Calculations on fluorite titanium dioxide with PW91 yield a volume of 9.4 Å³/atom. Experimentally, TiO2 (P42/mnm) has a volume of 10.39 Å³/atom (diffraction).
Calculations on W4Pt3 (space group I4mm) with EAM (force field) (remark: doubtful: it relaxed to a cell whose proportions differ from the given one's by over 8%) yield a volume of 16.5 Å³/atom.
Calculations on Ho3V4RhB2 (space group P4/mbm) with DFT (PBE) yield a volume of 17.0 Å³/atom.
Calculations on Cd6SSe2Te3 (space group Cm) with DFT (PBE) yield a volume of 32.3 Å³/atom.
With DFT (PBEsol), we obtain for cubic barium stannate (+1% uniaxial strain along [111]) a volume of 14.1 Å³/atom. In experiments on unstrained BaSnO3 (Pm-3m), the volume is 13.87 Å³/atom (diffraction).
With PBE+D3, we obtain for ordered Cd0.25Zn0.75Te (space group Amm2) a volume of 30.0 Å³/atom.
With MACE-MPA-0+D3(BJ) (machine-learned potential), we obtain for Bi3SbS6 (space group R-3m) a volume of 25.3 Å³/atom.
Calculations on TlI (thallium iodide) (space group Fm-3m) with r2SCAN+rVV10 yield a volume of 42.3 Å³/atom. As measured, TlI (Pm-3m) has a volume of 36.99 Å³/atom (diffraction).
With LAK, we obtain for KYTi2O6 (space group Amm2) a volume of 12.0 Å³/atom.
With PET-OMAD-S (machine-learned potential), we obtain for zinc-blende Si0.5Ge0.5 (space group F-43m) a volume of 21.2 Å³/atom.
With PET-OMat-S (machine-learned potential), we obtain for La3Ta2N3O4 (space group I-4m2) (-2.25% uniaxial strain along [110]) a volume of 14.3 Å³/atom.
With DFT (r2SCAN), we obtain for L12 NbZn3 a volume of 14.8 Å³/atom. As measured, NbZn3 (Pm-3m) has a volume of 15.22 Å³/atom (diffraction).